Calculated properties

ScAuGe (space group F-43m) by DFT (r2SCAN) -> volume 20.2 Å³ per atom [lab value: ScAuGe (P63mc): volume 18.34 Å³/atom (diffraction)]
LiCd2BrCl4 (space group P3m1) by r2SCAN+D4 -> volume 25.1 Å³ per atom
LaPd2Ga3 (space group P6/mmm) by r2SCAN+rVV10 -> volume 18.1 Å³ per atom [lab value: volume 18.29 Å³/atom (diffraction)]
rhombohedral Mo<sub>3</sub>Te<sub>3</sub>I (space group R-3) by r2SCAN+D4 -> volume 26.5 Å³ per atom
tetragonal Zn<sub>3</sub>Ru (space group I4/mmm) by DFT (r2SCAN) -> volume 13.5 Å³ per atom [lab value: volume 13.80 Å³/atom (293 K, diffraction)]
triclinic H<sub>4</sub>F<sub>5</sub>Cl (space group P1) by r2SCAN+D4 -> volume 11.7 Å³ per atom
rhombohedral InYSe<sub>2</sub> (space group R-3m) by r2SCAN+rVV10 -> volume 28.0 Å³ per atom
orthorhombic Pd<sub>3</sub>NaSi<sub>2</sub> (space group Imma) by DFT (PBEsol) -> volume 16.2 Å³ per atom
orthorhombic OsVLu (space group Imma) by DFT (r2SCAN) -> volume 17.2 Å³ per atom
NiMoN2 (space group R3m) by DFT (r2SCAN) -> volume 9.4 Å³ per atom
K2B12H3Br9 (space group R3) by DFT (r2SCAN) -> volume 22.5 Å³ per atom
cubic TlSr (space group Pm-3m) by r2SCAN+rVV10 -> volume 32.8 Å³ per atom [lab value: volume 32.58 Å³/atom (diffraction)]
KNH2 (space group P21/m) by r2SCAN+D3 -> volume 12.7 Å³ per atom [lab value: volume 13.86 Å³/atom (diffraction)]
monoclinic Ir<sub>2</sub>SnSe<sub>2</sub>S (space group Pm) by r2SCAN+rVV10 -> volume 19.0 Å³ per atom
monoclinic MoMgO<sub>4</sub> (space group C2/c) by r2SCAN+rVV10 -> volume 11.1 Å³ per atom [lab value: MoMgO4 (C2/m): volume 13.23 Å³/atom (293 K, diffraction)]
monoclinic AgI<sub>2</sub> (space group C2/m) by r2SCAN+rVV10 -> volume 36.3 Å³ per atom